Simulation summary

In experiments on CdTe (F-43m), the volume is 34.01 Å³/atom (diffraction). Calculations on wurtzite cadmium telluride with MACE-MPA-0+D3(BJ) (machine-learned potential) yield a mean atomic volume of 35.1 Å^3/atom.
Calculations on Mo3Ru6Co (P3m1) (biaxial ε_∥ = -0.75%, (0001) plane) with PET-OMat-S (machine-learned potential) yield a mean atomic volume of 14.0 Å^3/atom.
With PBE, we obtain for ScZnTl (P63/mmc) a lowest zone-centre optic mode frequency (negative when imaginary) of -65.73 cm^-1.
Calculations on ordered PbS0.875Se0.125 (P2/m) (biaxial ε_∥ = +0.75%, (001) plane) with r²SCAN yield a mean atomic volume of 27.2 Å^3/atom.
With PBE, we obtain for RbAlSiO4 (P63) an electron effective mass of 0.46 m₀.
Calculations on Sn3Ge3N8 (R-3m) with PBEsol yield an electron effective mass of 0.13 m₀.
With HSE06@PBE, we obtain for NaInGeF6 (F-43m) a calculated lowest direct band-gap energy E_dir of 5.131 eV.
With revPBE, we obtain for ZrWSn2Se4S4 (C2/m) (+1.5% biaxial strain parallel to (100), zero out-of-plane strain) a strain energy E_s of 2.667 meV atom⁻¹ and an average in-plane normal stress (+ tensile, − compressive) of 1.040 GPa.
With PBEsol, we obtain for Sc2YAlO6 (P-6m2) an E_form of -3.28 eV per atom.
With PBEsol, we obtain for MnFe2 (Fmmm) (biaxial ε_∥ = -3%, (001) plane) an electronic density of states near the Fermi level (within about 0.2 eV) of 1.153 states/eV per atom, an average band velocity magnitude at E_F of 3.290 10⁵ m/s, a spin polarization around the Fermi energy of 31.91 %, a largest local magnetic moment (spin contribution) of 1.972 μB and an average in-plane normal stress (+ tensile, − compressive) of -17.46 GPa.
Calculations on Pb2ZrSnSe6 (Cm) (shear strain of +2.25% between the [100] and [010] directions) with PET-OMat-S (machine-learned potential) yield a strain energy E_s of 0.531 meV atom⁻¹ and a shearing stress of 0.220 GPa.
Calculations on YMgGe (Cmcm) with PBE yield a mean atomic volume of 22.6 Å^3/atom.
Calculations on RuPd2Co3Si3 (Amm2) with PBEsol yield an electronic density of states near the Fermi level (within about 0.2 eV) of 0.868 states/eV per atom, a spin polarization around the Fermi energy of -32.27 % and a largest local magnetic moment (spin contribution) of 0.852 μB.
With PBEsol, we obtain for Ti2CN (R-3m) (at 5 GPa) a ΔV/V_0 of -1.684 %.
With PBEsol, we obtain for Ga2AlAs2Sb (Cm) (+1.5% shear strain between [001] and [010]) (remark: doubtful: the gap is so narrow that the bands may be crossed or inverted) a calculated lowest direct band-gap energy E_dir of 0.033 eV.
Calculations on PtAu (R-3m) with RPBE yield an E_form of 0.03 eV per atom.
With PBE, we obtain for ordered Cd0.2Zn0.8Se (R3m) a mean atomic volume of 25.3 Å^3/atom.
In the lab, SiO2 (P42/mnm) shows a volume of 7.75 Å³/atom (diffraction). With AM05, we obtain for stishovite (silicon dioxide) (P42/mnm) a mean atomic volume of 7.9 Å^3/atom.
With PBEsol, we obtain for NaLiTaNbO6 (R3) a ρ_calc of 5.853 g cm⁻³, an average distance from each atom to its closest neighbor of 1.969 angstrom, a lattice constant a of 5.341 angstrom, a unit-cell parameter c of 13.77 angstrom and an average distance from the Na site to its 12 nearest neighbors of 2.763 angstrom.
Calculations on zirconium germanate (ZrGeO4) (R-3m) (shear strain of +2.4% between the [1-100] and [0001] directions) with r²SCAN yield an average distance from each atom to its closest neighbor of 1.787 angstrom, a shortest O–X distance (X in the first shell) of 1.726 angstrom and a maximum first-shell bond length around oxygen of 1.954 angstrom.
With r²SCAN, we obtain for Cd2HgS3 (P3m1) a mean atomic volume of 25.7 Å^3/atom.
Calculations on ordered Ta0.25Nb0.75N (Pmm2) with PBE (remark: doubtful) yield a m_h* (harmonic average over directions) of 0.881 m₀.
Calculations on In5Sn (R32) (-1% biaxial strain in the (0001) plane) with PBEsol yield a mean atomic volume of 25.7 Å^3/atom.
With r²SCAN, we obtain for RuNiGe2 (P21) (at 12 GPa) a mean atomic volume of 12.6 Å^3/atom.
Calculations on In2GaAlAs4 (Pm) with PBEsol yield an E_form of -0.27 eV per atom.
Experiment gives Sb (Fm-3m) a volume of 24.49 Å³/atom (diffraction). Calculations on fcc antimony (Fm-3m) with LDA yield a mean atomic volume of 25.7 Å^3/atom.
With PBE, we obtain for ordered Ge0.5Si2.5N4 (Pm) (biaxial ε_∥ = +1.5%, (001) plane) a lattice constant a of 7.831 angstrom, a lattice parameter b of 3.000 angstrom, a unit-cell parameter c of 7.708 angstrom, a ρ_calc of 3.458 g cm⁻³, an average distance from each atom to its closest neighbor of 1.755 angstrom and a shortest Si–X distance (X in the first shell) of 1.726 angstrom.
With r2SCAN+SOC, we obtain for Au3Cu3Sn2 (P-6m2) (remark: doubtful: it includes the strain energy of another functional's geometry) an E_form of 0.05 eV per atom.
With r2SCAN+D3(BJ)-ATM, we obtain for PAsO4 (Cmcm) a lowest zone-centre optic mode frequency (negative when imaginary) of -299.6 cm^-1.
With PBEsol, we obtain for a sheet of PtSeTe (remark: doubtful) an ionization potential of 5.62 eV.
Calculations on Zr6Fe7Ga16 (I4/mmm) with PBE yield a mean atomic volume of 15.7 Å^3/atom.
With PBEsol, we obtain for ordered Sc0.6Al0.4N (C2/m) (under uniaxial strain of -0.75% in the [100] direction) a calculated lowest direct band-gap energy E_dir of 1.487 eV.